Computed values

Ca₃GaN₃ [P2₁/c, no. 14] by r2SCAN → average Bader charge of Ca 1.43 e, average Bader charge of Ga 1.39 e, average Bader charge of N -1.89 e
Cs₂MnI₂Br₄ [I4/mmm, no. 139] by r²SCAN+U+rVV10 → 5p-projected electron count per Cs site in the occupied bands 6.0, occupied Cs 5p band center relative to the valence band maximum -7.40 eV, 3d-projected electron count per Mn site in the occupied bands 5.2, occupied Mn 3d band center relative to the valence band maximum -4.18 eV, 5p-projected electron count per I site in the occupied bands 5.3, occupied I 5p band center relative to the valence band maximum -1.32 eV
LiPr2OsO6 [P21/c] by r2SCAN → Weiss temperature neglecting the 4f magnetic moments -123 K
CuAg₂Au [I4/mmm, no. 139] by r2SCAN → Re(ε) at 633 nm -13, imaginary part of the relative permittivity at 633 nm 2.9
CsPuTaO₆ [Imma, no. 74] by r2SCAN → formation energy from the elements -2.77 eV per atom
Zr4AgIn [Cmmm] by r2SCAN → plasma frequency 3.68 eV, v_F,rms 3.40 ×10⁵ m/s, figure of merit ρ_0λ 14.3 ×10⁻¹⁶ Ω m², minimum unscreened plasma frequency 3.13 eV, maximum Drude plasma frequency 3.96 eV, ρ_0λ along the best axis 12.0 ×10⁻¹⁶ Ω m²
BaPtIn2Sn [I4mm] by HSE06 → theoretical band gap 0.00 eV
Y6GeAs2S3 [C2/m] by r2SCAN → volume 23.2 Å³ per atom
La₃Mg₄Ni₄ [Immm, no. 71] by r2SCAN → resistivity × MFP, worst axis 25.1 ×10⁻¹⁶ Ω m²
Rb2Zn2F7 [Cmmm] by r2SCAN → EFG tensor eigenvalue V_zz for Rb 0.91 ×10²¹ V/m², EFG asymmetry (Rb) 0.00, abs(C_Q) for Rb 2.92 MHz, highest pure quadrupole resonance frequency of rubidium 1.46 MHz, EFG tensor eigenvalue V_zz for Zn -2.19 ×10²¹ V/m², EFG asymmetry (Zn) 0.70
Y₃In₃PaSe₈ [R3̄m, no. 166] by HSE06 → theoretical direct band gap 1.41 eV
C₁₃H₁₈Cl₂FeN₄O [P1, no. 1] by r²SCAN+rVV10 → formation energy from the elements -0.23 eV per atom
LiCl·H₂O [Cmcm, no. 63] by r2SCAN → electron effective mass along b 0.44 m_e, electron effective mass m_e* along the c direction 0.47 m_e, electron effective mass along a 0.55 m_e
AgZn₆In [Pmm2, no. 25] by r2SCAN → Re(ε) at 633 nm -38, imaginary part of the relative permittivity at 633 nm 39
RbI₂ [I4/mmm, no. 139] by r²SCAN+rVV10 shifted to the HSE06 gap → zero-frequency electronic refractive index 2.39, electronic part of the relative permittivity (ε_el) 5.71, birefringence in the long-wavelength limit 1.578, photon energy at which the direct absorption coefficient reaches 1 μm⁻¹ 2.12 eV, theoretical energy difference ΔE (absorption onset minus band gap) 0.08 eV, photon energy at which the direct absorption coefficient reaches 10 μm⁻¹ 2.12 eV
GeB₄O₇ [Pmn2₁, no. 31] by r²SCAN + SOC → hole-band spin splitting 0.00 meV, conduction-band spin splitting 0.00 meV
RbSnSb [R3m] by r²SCAN + SOC → hole-band spin splitting 70 meV, spin-splitting parameter α of the valence band 1.1 eV Å, conduction-band spin splitting 0.00 meV, SOC-induced spin-splitting parameter α (conduction band) 0.43 eV Å
In₃Ga₄Ge₂ [P6̄2m, no. 189] by r2SCAN → stiffness coefficient c11 68.3 GPa, stiffness coefficient c12 48.1 GPa, stiffness coefficient c13 47.3 GPa, stiffness coefficient c33 67.6 GPa, stiffness coefficient c44 11.6 GPa
Ca2CuZn3Ga4 [P-4m2] by r2SCAN → plasma frequency 6.26 eV, v_F,rms 8.75 ×10⁵ m/s, figure of merit ρ_0λ 11.3 ×10⁻¹⁶ Ω m², minimum unscreened plasma frequency 5.65 eV, maximum Drude plasma frequency 6.54 eV, ρ_0λ along the best axis 10.1 ×10⁻¹⁶ Ω m²
ThCr2Si2-type KNi₂Se₂ by r2SCAN (remark: metallic, and in good metals electrons carry most of the heat) → ratio of bulk modulus to shear modulus 1.74, longitudinal wave velocity 3.88 km s⁻¹, transverse elastic wave velocity v_t 2.21 km s⁻¹, average sound speed v_avg 2.46 km s⁻¹, θ_D 269 K, minimum phonon thermal conductivity 0.62 W/m-K [lab value: Debye temperature 211 K (ThCr2Si2-type tetragonal, powder, calorimetric, specific heat)]
Rb₂Te₂ [Pbam, no. 55] by r²SCAN+rVV10 → average Bader charge of Rb 0.77 e, average Bader charge of Te -0.77 e
FeNiGe [P63/mmc] by r2SCAN → volume 12.1 Å³ per atom
La₃Pt₅Si [Imma, no. 74] by r2SCAN → avg. Bader vol. (La) 19.9 Å³, avg. Bader vol. (Pt) 23.5 Å³, avg. Bader vol. (Si) 10.9 Å³
Ti₃InC [Cmcm, no. 63] by r2SCAN → plasma frequency 3.37 eV, v_F,rms 3.08 ×10⁵ m/s, figure of merit ρ_0λ 14.2 ×10⁻¹⁶ Ω m², minimum unscreened plasma frequency 1.86 eV, maximum Drude plasma frequency 4.51 eV, ρ_0λ along the best axis 8.05 ×10⁻¹⁶ Ω m²
NaLaP₄O₁₂ [P2₁/c, no. 14] by r²SCAN shifted to the HSE06 gap → zero-frequency electronic refractive index 1.58, electronic part of the relative permittivity (ε_el) 2.50, index of refraction at 589 nm 1.59, birefringence in the long-wavelength limit 0.032, refractive-index anisotropy at 589 nm 0.034, Abbe no. 81
DyNi₁₂B₆ [R3̄m, no. 166] by r2SCAN → density of electronic states at ε_F 0.47 per eV per atom
CrPdAs [P-62m] by r²SCAN + SOC → anisotropy constant K 0.27 MJ/m³, E_MCA 0.079 meV per magnetic atom, magnetocrystalline anisotropy field μ₀H_A 0.86 T, magnetic hardness parameter κ 0.74, theoretical (BH)_max 125 kJ/m³, spin magnetization 0.79 T
ZrCu₆Al₆ [Immm, no. 71] by r2SCAN → bare intraband plasma frequency ħω_p 5.03 eV, smallest principal value of unscreened ħω_p 4.60 eV, lowest bulk plasmon energy 16.41 eV, plasmonic figure of merit −ε′/ε″ at 633 nm 0.05, α_s (opaque sample) 39 %, T_lum (film thickness 10 nm) 22 %
trimanganese carbide [P6₃22, no. 182] by r2SCAN → average Bader charge of Mn 0.55 e, average Bader charge of C -1.64 e
Y₄SiSe₂ [Cmcm, no. 63] by r²SCAN+rVV10 → EFG tensor eigenvalue V_zz for Si 3.70 ×10²¹ V/m², EFG asymmetry (Si) 0.80, EFG tensor eigenvalue V_zz for Se -2.50 ×10²¹ V/m², EFG asymmetry (Se) 0.10
Fr₂Pb₃O₆ [C2/m, no. 12] by HSE06 → theoretical band gap 1.83 eV
NaUCl₅ [C2/c, no. 15] by r²SCAN+U → net magnetic moment μ 0.00 μB per atom